| Formula | Space group | Case | Functional | Volume [Å³/atom] | experiment |
|---|---|---|---|---|---|
| rock-salt ScBi | - | - | optB88-vdW | 27.2 | - |
| trigonal Te | P3221, no. 154 | - | rev-vdW-DF2 | 33.5 | volume 34.00 Å³/atom (diffraction) |
| HgZn3SeTe3 | P3m1 | at 3 GPa | PET-OMat-S (machine-learned potential) | 28.0 | - |
| TiSi2C3 | P3m1, no. 156 | - | DFT (PBEsol) | 11.2 | - |
| C15 LaMg2 | Fd-3m | - | DFT (r2SCAN) | 28.2 | volume 28.27 Å³/atom (diffraction) |
| MnZnO3 | R32, no. 155 | (0001) plane strained biaxially by -1.5% | DFT (PBEsol) | 9.4 | - |
| hcp Mg | P63/mmc | at 8 GPa | SCAN | 19.3 | Mg (P63/mmc) at ambient pressure: volume 23.24 Å³/atom (diffraction) |
| Ag4FCl3 | P4/mmm, no. 123 | (110) plane strained biaxially by -1% | GFN1-xTB (tight binding) | 20.0 | - |
| TaPtSe4 | C2/m, no. 12 | - | DFT-LDA | 21.4 | - |
| KI | Cmcm, no. 63 | - | DFT (r2SCAN) | 42.1 | KI (Fm-3m): volume 44.09 Å³/atom (diffraction) |
| In2GaSb3 | Cc, no. 9 | (010) plane strained biaxially by +1% | DFT (PBE) | 34.7 | - |
| NbW6MoPt4 | Pm, no. 6 | (010) plane strained biaxially by -1% | SevenNet-l3i5 (machine-learned potential) | 15.9 | - |
| W4Se7Te | Pm, no. 6 | (001) plane strained biaxially by -1.6% | PBE+D3(BJ) | 19.9 | - |
| Ba2SrTi3O9 | Amm2, no. 38 | -1.5% axial strain in the [100] direction | DFT (PBE) | 13.1 | - |
| Sn3Se2Te | P-3m1, no. 164 | - | SevenNet-0 (machine-learned potential) | 29.4 | - |
| hexagonal ZrP | P63/mmc | - | DFT-LDA | 17.8 | ZrP (Fm-3m): volume 18.30 Å³/atom (diffraction) |
| CrFeSeTe | P3m1, no. 156 | - | DFT (PBEsol) | 17.1 | - |
| 2H-WSe2 | P63/mmc, no. 194 | -2.4% axial strain in the [0001] direction | optB88-vdW | 21.1 | unstrained WSe2 (P63/mmc): volume 20.15 Å³/atom (diffraction) |
| hexagonal InN | - | (0001) plane strained biaxially by +1% | MACE-MPA-0 (machine-learned potential) | 16.4 | unstrained InN (P63mc): volume 15.39 Å³/atom (diffraction) |
| CdHg4S5 | P3m1, no. 156 | - | Stillinger-Weber (force field) | 25.1 | - |
| CsRb5Au2Ge8 | Pmm2 | -2.4% biaxial strain in the (001) plane | DFT (PBEsol) | 31.3 | - |
| alpha-Ti3C2Si | - | (0001) plane strained biaxially by -0.8% | DFT (PBEsol) | 11.6 | unstrained Ti3C2Si (P63/mmc): volume 12.06 Å³/atom (diffraction) |
| face-centered cubic Cu | - | +1.6% axial strain in the [111] direction | DFT (PBEsol) | 11.4 | unstrained Cu (Fm-3m): volume 11.83 Å³/atom (diffraction) |
| SnCdO2 | P21/m, no. 11 | - | PBEsol+D3(BJ) | 16.6 | - |